{"formula": "chalcopyrite silver gallium selenide", "case": "+0.8% uniaxial deformation along [100]", "observed": "unstrained AgGaSe2 (I-42d): volume = 24.42 Å³/atom (diffraction)", "xc": "PET-OMat-S (machine-learned potential)", "V/N [A^3/atom]": 26}
{"formula": "WCrO4", "sg": "Immm", "case": "+1.5% shear strain between [001] and [010]", "xc": "PBE", "computed energy band gap [eV]": 0.0}
{"formula": "monoclinic MnSe2O6", "sg": "No. 14", "case": "+3% [001] uniaxial strain, lateral dimensions fixed", "xc": "PBEsol", "computed energy band gap [eV]": 1.3}
{"formula": "Ga5P2AsSb2", "sg": "Cm", "xc": "SevenNet-0 (machine-learned potential)", "remark": "without LO-TO splitting", "top zone-centre optical mode [cm-1]": 316}
{"formula": "rhombohedral MnBO3", "sg": "No. 148", "xc": "PBEsol", "theoretical density [g/cm3]": 4.329, "average nearest-neighbor distance [Å]": 1.506, "a-axis lattice constant [Å]": 4.585, "cell parameter along the c axis [Å]": 14.38, "average distance from the Mn site to its 6 nearest neighbors [Å]": 2.007}
{"formula": "orthorhombic Co2OSeI2", "sg": "No. 25", "xc": "LDA", "remark": "doubtful: it includes the strain energy of another functional's geometry", "formation energy per atom [eV per atom]": -0.5}
{"formula": "orthorhombic PdNi3", "sg": "No. 65", "case": "under biaxial strain of -3.6% in the (100) plane", "xc": "revPBE", "D(E) averaged from about 0.2 eV below to about 0.2 eV above EF [states/eV per atom]": 1.492, "spin polarisation of the electronic states near the Fermi level [%]": -75.94, "largest on-site spin moment [μ_B]": 0.749}
{"formula": "tetragonal BaPbAl4Te8", "sg": "No. 89", "case": "under biaxial strain of +1.5% in the (001) plane", "xc": "PBE", "a-axis lattice constant [Å]": 8.592, "cell parameter along the c axis [Å]": 6.707, "theoretical density [g/cm3]": 4.941, "average nearest-neighbor distance [Å]": 2.788, "minimum first-shell distance around Al [Å]": 2.650, "maximum first-shell bond length around aluminum [Å]": 2.669}
{"formula": "monoclinic Si4GeC2Sn", "sg": "No. 6", "case": "ordering with Pm symmetry, 71% of pairs unlike", "xc": "LDA", "computed energy band gap [eV]": 0.0}
{"formula": "trigonal InAlSeTe", "sg": "No. 156", "case": "under biaxial strain of +0.8% in the (0001) plane", "xc": "LDA", "V/N [A^3/atom]": 29}
{"formula": "tetragonal W2MoPd3Si3", "sg": "No. 107", "xc": "PET-MAD-S 1.6 (machine-learned potential)", "remark": "doubtful: it relaxed to a cell whose proportions differ from the given one's by over 8%", "min. optical phonon freq. at Γ (imag. as negative) [cm-1]": 62.80}
{"formula": "cubic MnCoAgSn", "sg": "No. 216", "case": "-1.6% uniaxial deformation along [111]", "xc": "LDA", "magnetic moment per atom [μ_B/atom]": 1.0}
{"formula": "trigonal InGaAlP3", "sg": "No. 156", "case": "under biaxial strain of -2% in the (0001) plane", "xc": "HSE06@PBE", "computed energy band gap [eV]": 1.8}
{"formula": "rhombohedral Ru3Cu3Al2", "sg": "No. 166", "xc": "PBE", "D(E) averaged from about 0.2 eV below to about 0.2 eV above EF [states/eV per atom]": 0.685, "spin polarisation of the electronic states near the Fermi level [%]": 7.09, "largest on-site spin moment [μ_B]": 1.197}
{"formula": "trigonal Pb2Si6C5Ge3", "sg": "No. 156", "xc": "PBEsol", "computed energy band gap [eV]": 0.0}
{"formula": "trigonal Cd2HgS2Se", "sg": "No. 156", "case": "1.5 GPa", "xc": "Stillinger-Weber (force field)", "V/N [A^3/atom]": 25}
{"formula": "trigonal CoCuSn2", "sg": "No. 164", "case": "under biaxial strain of -2.4% in the (11-20) plane", "xc": "PBEsol", "remark": "doubtful", "mean in-plane stress (negative in compression) [GPa]": -4.497}
{"formula": "YGaN2", "sg": "P3m1", "xc": "r2SCAN", "computed minimum direct energy gap [eV]": 1.529}
{"formula": "tetragonal YbNi2SiGe", "sg": "No. 107", "xc": "PET-OMat-S (machine-learned potential)", "elastic constant C44 [GPa]": 64.07}
{"formula": "tetragonal SnSeN2S", "sg": "No. 119", "xc": "PBE", "remark": "without LO-TO splitting", "top zone-centre optical mode [cm-1]": 560}
{"formula": "nickel orthosilicate spinel", "case": "spin polarization neglected", "observed": "Ni2SiO4 (Fd-3m): a = 8.044 Å (single crystal, 296 K, single-crystal X-ray diffraction at 23 C); Ni2SiO4 (spinel, Fd-3m): density = 5.35 g/cm³ (298 K, X-ray)", "xc": "PBE", "a-axis lattice constant [Å]": 8.100, "theoretical density [g/cm3]": 5.235, "average nearest-neighbor distance [Å]": 1.788}
{"formula": "tetragonal HfZr2N3", "sg": "No. 139", "case": "in the HfTi2N3 lattice", "xc": "LDA", "D(E) averaged from about 0.2 eV below to about 0.2 eV above EF [states/eV per atom]": 0.265}
{"formula": "MgCdZn4O6", "sg": "Cm", "xc": "PBE", "electron effective mass [m0]": 0.16}
{"formula": "CaPbHf2O6", "sg": "Amm2", "case": "at 10 GPa", "xc": "PBEsol", "computed energy band gap [eV]": 3.0}
{"formula": "trigonal SnGe2Se3", "sg": "No. 164", "case": "under biaxial strain of +3% in the (0001) plane", "xc": "HSE06", "computed energy band gap [eV]": 0.0}
{"formula": "cubic Sr2TiGeO6", "sg": "No. 225", "xc": "r2SCAN", "formation energy per atom [eV per atom]": -3.0}
{"formula": "hexagonal VReS2Se2", "sg": "No. 187", "xc": "rev-vdW-DF2", "V/N [A^3/atom]": 19}
{"formula": "monoclinic ScGa4Al3N8", "sg": "No. 6", "case": "-3% uniaxial deformation along [100]", "xc": "r2SCAN", "a-axis lattice constant [Å]": 5.360, "cell length b [Å]": 3.224, "cell parameter along the c axis [Å]": 10.41, "theoretical density [g/cm3]": 4.770, "average nearest-neighbor distance [Å]": 1.914, "minimum first-shell distance around Sc [Å]": 2.010}
{"formula": "Ag3AsSe3", "sg": "R3c", "case": "-2% biaxial strain in the (0001) plane", "xc": "r²SCAN+D4", "hole effective mass mh* harmonically averaged over directions [m0]": 0.501}
{"formula": "SnMgO2", "case": "sheet", "xc": "LDA", "remark": "doubtful", "electron affinity [eV]": 2.7}
{"formula": "rocksalt vanadium carbide", "sg": "No. 225", "xc": "optB86b-vdW", "remark": "without LO-TO splitting", "top zone-centre optical mode [cm-1]": 556}
{"formula": "Mg4TlSb", "sg": "R-3m", "xc": "PET-OMAD-S (machine-learned potential)", "G_VRH [GPa]": 25.57, "E_Hill [GPa]": 63.81, "elastic constant C11 [GPa]": 74.98, "elastic constant C12 [GPa]": 25.96, "elastic constant C13 [GPa]": 25.39, "elastic constant C33 [GPa]": 76.37}